At the PBEsol level, Au₃Cu₅ [Cmmm] (ε_biax = -1.2% in the (001) plane) shows a V/N of 13.5 Å³ per atom. At the r2SCAN level, ordered Mg₀.₄Zn₀.₆S₀.₄Te₀.₆ [Imm2] shows a V/N of 26.3 Å³ per atom. According to r2SCAN, GeSi₈C [R3m] (ε_biax = +1% in the (101̄0) plane) has a V/N of 18.7 Å³ per atom. In the lab, MgWO4 (P2/c) shows a volume of 11.00 Å³/atom (diffraction). At the r2SCAN level, MgWO4 [P21/c] shows a V/N of 26.9 Å³ per atom.